Mn₂VF₆ in P-31m, trigonal / r²SCAN / V/N 12.4 A^3/atom
Ba₅Ni₅F₂₉ in P1, triclinic / r²SCAN+U / V/N 16.2 A^3/atom
VCuAl in P63/mmc / r²SCAN / V/N 13.8 A^3/atom
Cs₂Mn₃S₄ in C222, orthorhombic / r²SCAN / V/N 26.3 A^3/atom [lab value: Cs2Mn3S4 (Ibam): volume = 26.86 Å³/atom (diffraction)]
Mg₂NbNi₃Sb₃ in Imm2, orthorhombic / r²SCAN / V/N 18.0 A^3/atom
KNaCu₂O₄ in P2₁/m, monoclinic / r²SCAN+rVV10 / V/N 14.7 A^3/atom
KB2F7 in P-421m / GGA-PBE / V/N 15.0 A^3/atom
LaCu5As3 in Cmcm / r²SCAN / V/N 16.4 A^3/atom
potassium hexafluorophosphate in Immm, orthorhombic / r²SCAN / V/N 13.9 A^3/atom [lab value: KPF6 (Pa-3): volume = 14.32 Å³/atom (diffraction)]
ordered Hf₀.₅Zr₀.₅O₂ in Pm, monoclinic / r²SCAN / V/N 11.3 A^3/atom
Lu₅IrPb₂ in Ima2, orthorhombic / r²SCAN / V/N 25.7 A^3/atom
FeV₂Se₄ in I-4m2, tetragonal / r²SCAN+rVV10 / V/N 20.8 A^3/atom
Mg(OH)2·H2O in P21 / r²SCAN+D3 / V/N 7.5 A^3/atom
Rb₂CuInBr₆ in I4/m, tetragonal / r²SCAN+rVV10 / V/N 29.7 A^3/atom
Rb₂SF₆ in C2/m, monoclinic / r²SCAN / V/N 19.0 A^3/atom
U₃Rh₄Ge₄ in Immm, orthorhombic / GGA-PBEsol / V/N 17.4 A^3/atom